Simulation summary

| compound | symmetry | case | functional | remark | result | lab value |
|---|---|---|---|---|---|---|
| zinc-blende AlP (110) | - | 15.5 Å film | r2SCAN0 | - | calculated energy gap 2.77 eV | bulk AlP (F-43m): band gap 2.45 eV (300 K) |
| monoclinic CoSb$_{2}$ | - | - | DFT (LDA) | - | V/N 19.5 A^3/atom | - |
| TaSe2 | C2/m | sheet, 1 layer | PBE+D3(BJ) | - | energy of cleavage 0.63 J/m² | - |
| tetragonal BaNb$_{2}$O$_{6}$Sr | P4/mmm | N at the O position (site 3 of 3), 8.33% N | DFT (PBEsol) | - | cell length a 4.043 angstrom; lattice constant c 8.104 angstrom; average of the 2 shortest interatomic distances from the doping site 1.976 angstrom; ΔV/V (per-atom volumes) 0.151 % | - |
| monoclinic Ge$_{2}$Sb$_{4}$Se$_{3}$Te$_{5}$ | Cm | - | HSE06@PBE | - | calculated lowest direct band-gap energy E$_{dir}$ 0.535 eV | - |
| Pb3C2Ge | P3m1 | (11-20) surface, 8.0 Å film | DFT (r2SCAN) | doubtful: the gap is so narrow that the bands may be crossed or inverted | calculated lowest direct band-gap energy E$_{dir}$ 0.171 eV | - |
| trigonal HfS$_{4}$Sn | P$\bar{3}$m1 | P at the S position (next to 3 Hf), 1 in 16 | DFT (LDA) | doubtful | total spin magnetic moment of the cell 0.005 Bohr magnetons; maximum atom-resolved spin moment 0.001 Bohr magnetons | - |
| trigonal Ag$_{2}$In$_{3}$ (10$\bar{1}$0) | P$\bar{3}$m1 | 12.4 Å film | DFT (PBE) | - | γ$_{surf}$ 0.56 J/m² | - |
| rhombohedral Al$_{2}$As$_{4}$In$_{3}$P (11$\bar{2}$0) | R3m | 4.2 Å film | SCAN | - | calculated energy gap 1.99 eV | - |
| trigonal O$_{2}$Sn | P3$_{2}$21 | - | SCAN | - | calculated lowest direct band-gap energy E$_{dir}$ 2.257 eV | O2Sn (P42/mnm): band gap 3.6 eV (300 K, optical) |
| trigonal PtS$_{2}$ | P$\bar{3}$m1 | freestanding sheet, 2 layers | PBE+D3(BJ) | - | energy of cleavage 0.61 J/m² | - |
| V5S4 | I4/m | - | DFT (r2SCAN) | - | cell length a 8.929 angstrom; lattice constant c 3.168 angstrom | a = 8.988, c = 3.224 Å (diffraction) |
| cubic Sn | Fm$\bar{3}$m | - | WC | - | calculated energy gap 0.00 eV | Sn (α (gray tin)): band gap 0.0 eV |
| IIn$_{2}$Sb | - | freestanding sheet | DFT (r2SCAN) | - | calculated widest gap in the density of states around E$_{F}$ 1.003 eV; calculated ε(lowest unoccupied) − ε(highest occupied) 1.003 eV | - |
| monoclinic Ge$_{2}$Si (100) | C2/m | 17.8 Å film, hydrogen-capped | DFT (PBE) | - | E$_{vac}$ − E$_{CBM}$ 3.49 eV | - |
| cubic CsI$_{6}$RbSn | F$\bar{4}$3m | - | DFT (PBEsol) | - | maximum zone-centre phonon frequency ω$_{max}$ of the modelled cell 159.8 cm⁻¹ | - |
| orthorhombic Al$_{2}$Ti (010) | Cmmm | 6.0 Å film | WC | - | WF 4.31 eV | - |
| monoclinic AlB$_{3}$N$_{2}$P$_{2}$ | Cm | - | PBE+D3(BJ) | doubtful | directionally averaged hole effective mass (harmonic mean) 0.641 m_0 | - |
| monoclinic C$_{6}$Si$_{5}$Sn | Cm | neutral vacancy on the C sublattice (site 5 of 6), 24-atom cell, from the pure elements | PET-OMAD-S+D3(BJ) (machine-learned potential) | - | energy of formation 3.67 eV | - |
| C40 CrSi2 | P6222 | (0001) surface, 4.2 Å film | DFT (PBE) | doubtful | WF 4.29 eV | CrSi2 (C40, P6222): work function 3.9 eV |
| Sc2BiSbSe4Te2 | Cm | - | DFT (LDA) | doubtful: it includes the strain energy of another functional's geometry | formation energy -0.98 eV/atom | - |
| monoclinic ordered In$_{0.75}$Al$_{0.25}$As (010) | Cm | 6.3 Å film | HSE06@PBE | - | E$_{vac}$ − E$_{CBM}$ 4.48 eV | - |
| tetragonal La$_{4}$PbSn$_{2}$ | I$\bar{4}$2d | - | WC | - | formation energy -0.73 eV/atom | - |
| PdNiGe | P3m1 | - | DFT (PBE) | - | V/N 14.2 A^3/atom | - |
| Sr4Se3S | Pm-3m | neutral S-on-Se antisite, 32-atom cell, from the pure elements | PET-OMat-S (machine-learned potential) | - | energy of formation -0.17 eV | - |
| BaThTe4 | C2/m | (110) surface, 11.4 Å film | DFT (PBEsol) | - | E$_{vac}$ − E$_{CBM}$ 3.67 eV | - |
| hexagonal CRe$_{2}$ (10$\bar{1}$0) | P6$_{3}$/mmc | 5.0 Å film | DFT (PBE) | - | mean nearest-neighbor separation 2.051 angstrom; film thickness (nucleus to nucleus) 4.152 angstrom; min. internuclear distance 2.049 angstrom | - |
| tetragonal N$_{2}$NbTi | I4$_{1}$/amd | neutral vacancy on the N sublattice, 32-atom cell, from the pure elements | SevenNet-l3i5 (machine-learned potential) | - | energy of formation 1.95 eV | - |
| tetragonal GaO$_{4}$P (100) | I$\bar{4}$ | 4.9 Å film | WC | - | E$_{vac}$ − E$_{CBM}$ 5.12 eV | - |
| stishovite (O$_{2}$Si) | P4$_{2}$/mnm | (001) face, 6.7 Å film | DFT (PBEsol) | - | γ$_{surf}$ 3.02 J/m² | O2Si (amorphous): mean surface energy 0.26 J/m² (siloxane (Si-O-Si) surface) |
| cubic S$_{3}$Te$_{5}$ | Pm$\bar{3}$m | - | DFT (PBE) | - | compression modulus 60 GPa | - |
| LaIrSi3 | I4mm | neutral Si vacancy (4-fold site), 25-atom cell, from the pure elements | SevenNet-l3i5 (machine-learned potential) | - | energy of formation 1.37 eV | - |